According to PBE, Se2TaTe2W (P-6m2) (under 6 GPa pressure) has an electronic density of states near the Fermi level (within about 0.2 eV) of 0.495 states/eV per atom.
At the rVV10 level, PtS4Sn (P-3m1) (+1.5% (0001) biaxial strain) shows a reciprocal of the direction-averaged inverse hole effective mass of 1.045 m₀.
According to PBE, CNbSiTi (R3m) (under 10 GPa pressure) has a relative volume change of -5.100 %.
According to PW91, CrFeO3 (R32) (+1.5% (11-20) biaxial strain) has a net magnetization of 0.00 μB/atom.
At the PBE level, HfO4Sn (P2/c) (-1.2% (010) biaxial strain) shows a me* of 0.46 m₀.
At the PBEsol+D3 level, AsI3 (R-3) (under 0.5 GPa pressure) shows a calculated minimum direct energy gap of 2.044 eV.
According to LDA, Ge2Pb3Te5 (R-3m) has a cell volume per atom of 29.3 Å^3/atom.
At the PBEsol level, CdZn3Se4 (Pm) shows a mean distance between the selenium site and the 4 closest atoms of 2.494 angstrom.
At the rigid-ion Morse (force field) level, protoenstatite (MgO3Si) (-1.5% (010) biaxial strain) shows a cell volume per atom of 10.9 Å^3/atom. Measurements on unstrained MgO3Si (Pbcn) find a volume of 10.76 Å³/atom (298 K, diffraction).
At the PET-OMAD-S (machine-learned potential) level, cubic BaTiO3 (Pm-3m) (+1% uniaxial strain along [110], other dimensions held) shows an elastic strain energy of 1.250 meV per atom and a uniaxial stress (tension positive) of 3.143 GPa.
According to HSE06@PBE, Al3B5N8 (Pmm2) (under 1 GPa pressure) has a calculated minimum direct energy gap of 4.209 eV.
At the PET-OMat-S (machine-learned potential) level, Co3Mn3Si2 (P-4m2) (remark: without LO-TO splitting) shows a highest phonon wavenumber at q = 0 (without LO–TO splitting) of 349 1/cm.
According to r2SCAN0, cubic perovskite O3PbTi (starting from the Pm-3m structure) has a calculated energy gap of 3.76 eV.
At the LDA level, FeNi2Pt (Pmmm) (+2.4% biaxial strain parallel to (001), zero out-of-plane strain) shows a net magnetization of 1.06 μB/atom.
According to RPBE, CuOSSr (Pm) has a calculated energy gap of 0.00 eV.
At the PBEsol level, Ge3Ni4Pt4Sn5 (Pm) shows an electronic density of states near the Fermi level (within about 0.4 eV) of 0.441 states/eV per atom.
According to PBEsol, Al3P2Sb (Imm2) (at the lattice parameters of Ga3P2Sb) has a calculated energy gap of 0.65 eV.
According to PBEsol, FeMgO3 (R-3) (uniaxially strained by +1% along [0001]) has a net magnetization of 0.40 μB/atom.
According to LDA+U, O6Pb2TiZr (Pmm2) (+0.5% (001) biaxial strain) has a me* of 0.32 m₀.
According to PBEsol, a two-dimensional (2D) nanosheet of GaSbTe3 has an electronic density of states near the Fermi level (within about 0.2 eV) of 0.360 states/eV per atom.
At the PBEsol level, tetrataenite (FeNi) (-3% (001) biaxial strain) shows a (001) out-of-plane strain of 2.889 %.
According to RPBE, CuO (P42/mmc) has an electronic density of states near the Fermi level (within about 0.2 eV) of 0.560 states/eV per atom, a Fermi-surface average of vF of 2.941 10⁵ m/s, a GH of 21.22 GPa, a VRH-averaged elastic modulus E of 60.38 GPa, an elastic tensor component C11 of 187.4 GPa and an elastic tensor component C12 of 66.10 GPa. Experiment gives CuO (C2/c) a shear modulus of 47 GPa (polycrystal, measured elastic data extrapolated to full density) and a Young's modulus of 125 GPa (polycrystal, measured elastic data extrapolated to full density).
According to r²SCAN, CoO14P4V2 (P-1) has a net magnetization of 0.05 μB/atom.
According to PBE, AuBi2NiSn6 (C2) has an electronic density of states near the Fermi level (within about 0.2 eV) of 0.454 states/eV per atom.